First-principles data

crystal	symmetry	system	theory	remark	result	expt.
hexagonal PtSn	-	ε_biax = +1.6% in the (11-20) plane	DFT (r2SCAN)	without LO-TO splitting	highest zone-center phonon frequency 172 cm⁻¹	-
SnSi7	P-4m2, #115	ε_biax = -1% in the (001) plane	DFT (r2SCAN)	-	lattice constant a 3.900 Å; lattice constant c 11.27 Å; density 3.053 g/cm³; mean distance to the nearest neighbour 2.384 Å; shortest distance from Sn to its first shell of neighbours 2.536 Å; longest distance from Sn to its first shell of neighbours 2.536 Å	-
Ca2SiTe4	I-42m, #121	-	GAM	-	mean electron effective mass 0.73 electron masses	-
Sn5SiAs6	Cm, #8	-	rVV10	without LO-TO splitting	highest zone-center phonon frequency 348 cm⁻¹	-
Mg5SSeTe3	R3m	-	PBEsol+D3(BJ)	-	volume 28 Å³ per atom	-
zinc-blende BAs	-	uniaxially strained by -0.8% along [110]	DFT-PBEsol	-	energy relative to the unstrained cell 0.857 meV/atom; uniaxial stress, positive in tension -2.504 GPa	-
InCdBiBr2Cl4	C2, #5	-	PET-OMAD-S (machine-learned potential)	-	shear modulus (Hill average) 5.32 GPa; Young's modulus (Hill average) 14.51 GPa; highest zone-centre vibration of the computed cell 220.0 cm⁻¹; energy of mixing from InCdBiCl6 and InCdBiBr6 in the P312 structure 0.780 meV/atom; Poisson's ratio (Hill average) 0.362; longitudinal speed of sound in a polycrystal 2.411 km/s	-
zinc-blende CdS	F-43m	+2% uniaxial strain along [001]	hybrid DFT (HSE06)	-	calculated band gap 1.9 eV	unstrained CdS (F-43m): band gap 2.5 eV
CaTiCu2Ge	I-4m2, #119	-	DFT-PBEsol	-	resistivity times mean free path, ρλ (in the basal plane) 18.25 10⁻¹⁶ Ω m²; resistivity times mean free path, ρλ (along c) 78.21 10⁻¹⁶ Ω m²; Poisson's ratio (Hill average) 0.320; longitudinal speed of sound in a polycrystal 5.061 km/s; transverse speed of sound in a polycrystal 2.606 km/s; elastic Debye temperature 337.0 K	-
Hf2GeN4	I-42d, #122	uniaxially strained by +1.2% along [001]	DFT (r2SCAN)	-	lattice constant a 7.318 Å; lattice constant c 6.701 Å; density 8.988 g/cm³; mean distance to the nearest neighbour 1.917 Å; shortest distance from N to its first shell of neighbours 1.856 Å; longest distance from N to its first shell of neighbours 2.172 Å	-
Hg2Zn4TeSSe4	C2, #5	-	DFT (r2SCAN)	-	volume 25 Å³ per atom	-
CsLiTe	P-6m2	-	TASK	-	mean electron effective mass 0.39 electron masses	-
Hf2AlSi2	Immm	-0.8% biaxial strain in the (010) plane	SG4	-	density of states within about 0.2 eV of the Fermi level 0.396 states/eV per atom; energy relative to the unstrained cell 1.862 meV/atom; mean in-plane stress, positive in tension -2.197 GPa	-
Y2MnFe3Al4C2	Fmmm, #69	-	PET-OMat-S (machine-learned potential)	-	volume 14 Å³ per atom	-
ScZrTaO6	P42nm, #102	-	DFT-PBEsol	-	lowest optical phonon at the zone centre (negative if imaginary) 62.34 cm⁻¹; mean electronic relative permittivity 5.263; long-wavelength refractive index (mean over directions) 2.294; birefringence (extraordinary less ordinary index) 0.130	-
In2Al2NSb3	Pmm2, #25	-	r2SCAN+SOC	-	density of states within about 0.4 eV of the Fermi level 0.148 states/eV per atom	-
SnSi4C5	I-4m2, #119	-	hybrid DFT (HSE06)	doubtful: it includes the strain energy of another functional's geometry	formation energy 0.0 eV per atom	-
MgCdSSe	P3m1, #156	-	DFT (r2SCAN)	without LO-TO splitting	highest zone-center phonon frequency 334 cm⁻¹	-
LaY2Cu	P4mm, #99	-	DFT (r2SCAN)	without LO-TO splitting	highest zone-center phonon frequency 132 cm⁻¹	-
MoP	P-6m2	-2% biaxial strain in the (11-20) plane	DFT (r2SCAN)	-	density of states within about 0.2 eV of the Fermi level 0.386 states/eV per atom; mean Fermi velocity 6.233 10⁵ m/s; Drude plasma energy (mean over directions) 5.559 eV; resistivity times mean free path, ρλ (mean over directions) 11.08 10⁻¹⁶ Ω m²; energy relative to the unstrained cell 17.68 meV/atom; mean in-plane stress, positive in tension -9.997 GPa	-
Rb2NaRhF6	Fm-3m	-	optB88-vdW	-	lowest optical phonon at the zone centre (negative if imaginary) 37.02 cm⁻¹	-
RuGa2	P4/mmm, #123	-	DFT (r2SCAN)	-	density 7.967 g/cm³; mean distance to the nearest neighbour 2.535 Å; lattice constant a 4.196 Å; lattice constant c 2.847 Å; mean distance from the Ga site to its 15 nearest neighbours 3.218 Å	-
Zr5Al	Cmmm, #65	-	DFT (LDA)	-	density of states within about 0.4 eV of the Fermi level 1.153 states/eV per atom	-
β-Ga2O3	-	-	DFT (r2SCAN)	-	lattice constant a 12.28 Å; lattice constant b 3.048 Å; lattice constant c 5.828 Å; density 5.876 g/cm³; mean distance to the nearest neighbour 1.868 Å; β of the conventional cell 103.8 °	a = 12.214, b = 3.037, c = 5.798 Å (beta (monoclinic), on the paper's own axes), density 5.88 g/cm³ (beta)